According to r2SCAN, Zr2TiN (Immm) has a volume of 16.9 Å³ per atom.
According to r2SCAN, tetragonal Sr3BaSbAsO (#107) has a volume of 30.5 Å³ per atom.
At the r2SCAN+rVV10 level, rhombohedral Sb2TeI (#166) shows a bulk modulus of 24 GPa.
At the r2SCAN level, the tetragonal ScAgBa2O4 (102) surface (#123) shows a surface energy of 0.93 J/m².
At the r2SCAN level, Ca3AsN (Pnma) shows an energy of formation of -1.30 eV per atom.
According to HSE06, tetragonal Sc2Ba3S6 (#139) has a calculated least direct gap of 1.96 eV.
According to r2SCAN, the cubic MnMg3S4 (221) surface (#215) (remark: may be polar) has a surface energy of 0.91 J/m².
According to r2SCAN, cubic V6GeSi (#200) has a density of 6.48 g/cm³, an energy above competing phases of -1 meV/atom, a cohesive energy of 5.02 eV/atom and a states at Fermi level of 1.13 per eV per atom.
According to r2SCAN, aragonite-type SrCO3 has a shear modulus of 33 GPa and a Young's modulus of 85 GPa. Experiment gives it a shear modulus of 32 GPa (strontianite (aragonite type), single crystal, 298 K, from single-crystal stiffnesses, Brillouin spectroscopy).
According to r2SCAN+U, rhombohedral NbFeMn2O6 (#146) has a bulk modulus of 167 GPa.
At the r2SCAN level, WC-type HfS shows an energy of formation of -1.69 eV per atom.
At the r2SCAN level, the (010) surface of CdCr2SeS3 (Imm2) shows a surface energy of 1.11 J/m².
According to r2SCAN, PtS (P42/mmc) has a volume of 18.7 Å³ per atom. As measured, it has a volume of 18.36 Å³/atom (diffraction).
At the r2SCAN level, the cubic GaNiV6 (312) surface (#200) shows a work function of 3.92 eV.
At the r2SCAN level, the (010) surface plane of coesite (SiO2) (remark: may be polar) shows a surface energy of 2.57 J/m². Experimentally, SiO2 (phase not stated) has a mean surface energy of 0.2577 J/m² (powder, filler surface in air, sum of dispersion and polar components, gravimetric wetting measurement).
At the r2SCAN level, hexagonal HoLiGe (#189) shows an energy of formation of -0.81 eV per atom.